GFN1-xTB (tight binding) gives ZrSe2 [I41/amd] a volume of 25.9 Å³ per atom.
r2SCAN gives LiIn intermetallic [R-3m] a volume of 21.3 Å³ per atom. In experiments on LiIn (Fd-3m), the volume is 19.53 Å³/atom (diffraction).
PBEsol predicts that barium scandium hafnium oxide (BaSc2HfO6) [P4/mmm] has a volume of 12.7 Å³ per atom.
MACE-MPA-0 (machine-learned potential) predicts that copper gallium aluminum sulfide (Cu2GaAlS4) [I-4] has a volume of 19.0 Å³ per atom.